compound	symmetry	system	functional	remark	result	expt.
CuAu-I ordered InGaAs2	P-4m2	-	PBE	without LO-TO splitting	highest zone-center phonon frequency 224 cm⁻¹	-
CdHgZn3Te5	Cc	-	Stillinger-Weber (force field)	-	bulk modulus 48 GPa	-
ferroelectric lithium tantalate	-	-	r2SCAN	-	calculated band gap 4.33 eV	band gap 4.8 eV (powder, UV-vis diffuse reflectance)
HfZrTi2Ge4Si4	C2	ε_[100] = +1.2%, uniaxial	CHGNet 0.3.0 (machine-learned potential)	-	energy relative to the unstrained cell 0.708 meV/atom; uniaxial stress, positive in tension 1.177 GPa	-
ZrTi2PtSi4	Pm	-1% biaxial strain in the (001) plane	PBEsol	-	longest distance from Pt to its first shell of neighbours 2.940 Å; strain normal to the (001) plane 2.115 %	-
PbZnSSe	R3m	-	BLYP	-	formation energy -0.71 eV per atom	-
tungsten disulphide	-	2D sheet, +1.5% uniaxial strain along the shortest lattice vector	rSCAN	-	energy relative to the unstrained cell 2.800 meV/atom; uniaxial stress, positive in tension 2.093 N/m	-
Na2TaBiO6	P4/mmm	-	PBE	-	lowest optical phonon at the zone centre (negative if imaginary) -141.7 cm⁻¹	-
Ti2GeO	Cmmm	-	PBE+U	-	volume 14.7 Å³ per atom	-
Pb2CrMoO8	I-4m2	-	PBE	doubtful	calculated smallest direct gap 2.227 eV	-
MoCu2Al	F-43m	cell parameters taken from NiCu2Al	LAK	doubtful	net magnetic moment 0.53 μB per atom	-
In4GaAs5	I-4m2	-	PET-OMAD-S (machine-learned potential)	without LO-TO splitting	highest zone-center phonon frequency 238 cm⁻¹	In0.8Ga0.2As (alloy, F-43m): highest zone-centre phonon 250 cm⁻¹ (far-infrared reflectivity)
HgZn2SSe2	Imm2	-	MACE-MPA-0 (machine-learned potential)	-	volume 24.7 Å³ per atom	-
Pd2Au3Ag	C2/m	-0.5% (001) biaxial strain	SevenNet-l3i5 (machine-learned potential)	-	volume 17.1 Å³ per atom	-
HfPtSSe3	P3m1	-	rev-vdW-DF2	-	volume 23.1 Å³ per atom	-
WAsBr	P-6m2	-	rSCAN	-	density of states within about 0.2 eV of the Fermi level 0.697 states/eV per atom	-